First-principles data

Crystal	Space group	System	experiment	Method	Atomic volume [A^3/atom]
PdNiAc2O6	R-3	-	-	PBE+U	13
AlRbSbCl7	Cc	-	-	GGA-PBE	38
Mo8P5	Pm	-	volume = 14.29 Å³/atom (diffraction)	r²SCAN	14
V2RhO6	P4_2/mnm	-	-	r²SCAN	10
Al2RhRe2	I4/mmm	spin-unpolarized	-	r²SCAN	14
Ni2EuP2	I4/mmm	-	volume = 14.68 Å³/atom (diffraction)	r²SCAN	15
RhCu3K2O6	R-3m	-	-	r²SCAN	16
VMgSrN3	Cc	-	-	r²SCAN	14
Ag5RbS3	P4/nbm	-	Ag5RbS3 (P-6): volume = 23.11 Å³/atom (diffraction)	r2SCAN+rVV10	21
LiAs4O6Cl	R-3m	-	-	r2SCAN+rVV10	18
TiSrTeO6	P312	-	-	GGA-PBE	14
Ir2RhTe3Cl3	C2/m	-	-	r2SCAN+D4	24
MnNi2LiO4	P1	-	-	r2SCAN+U	9
AgTlO2	P6_3/mmc	-	-	r²SCAN	16
HgBiOS	C2/m	-	-	r2SCAN+D4	21
NaRbO	P4/nmm	-	-	GGA-PBE	19
dipotassium hexafluororhenate (K2ReF6)	P-3m1	-	volume = 15.34 Å³/atom (diffraction)	r²SCAN	15
Ba2SiSe4	P2_1/m	-	-	GGA-PBE	31
ReTeCl	P-1	-	-	r2SCAN+rVV10	26
Ba3P14	P-1	-	Ba3P14 (P21/c): volume = 24.94 Å³/atom (diffraction)	r2SCAN+rVV10	26
KCdBi	P63/mmc	-	-	r²SCAN	37
CuDyAs2	P4/nmm	-	volume = 18.57 Å³/atom (295 K, diffraction)	r²SCAN	19
tolbachite (copper dichloride)	-	-	volume = 21.92 Å³/atom (diffraction)	r²SCAN	23
NaAgMoO4	C2/c	-	-	r²SCAN	15
Zn3Ag4Ca6	Cmmm	-	-	r²SCAN	27
hafnium zirconate (HfZrO4)	P2_1/m	-	-	r²SCAN	10
CoSi3P3	Cm	-	-	GGA-PBE	16
MgMn2Co6Ge4	P6/mmm	-	-	r²SCAN	13
C2H3O2Cl	P2_1	-	-	r2SCAN+D4	13
Sn13Nb	P4/m	-	-	r²SCAN	28
Co6HfYB4	P6/mmm	spin-unpolarized	-	r²SCAN	10
Mo3HSI3	C2/m	-	-	r²SCAN	24